DFT results

We ran HSE06 hybrid DFT on InPO4 (F-43m) and found that its computed energy band gap is 5.16 eV. Measurements on InPO4 (orthorhombic, Cmcm) find a band gap of 4.5 eV.

When MnS2 (R-3m) is calculated with rVV10, the volume per atom is 19.9 Å³/atom. Measurements on MnS2 (Pa-3) find a volume of 18.76 Å³/atom (diffraction).

We ran r2SCAN meta-GGA on V₄Ir₆AlIn (#139) and found that its formation energy is -0.53 eV per atom.

We ran HISS on Ir₄Co (#166) and found that its DOS near EF (about ±0.2 eV) is 0.554 states/eV per atom, its electron spin polarization in an energy window around EF is 15.96 % and its maximum local spin moment is 2.344 μ_B.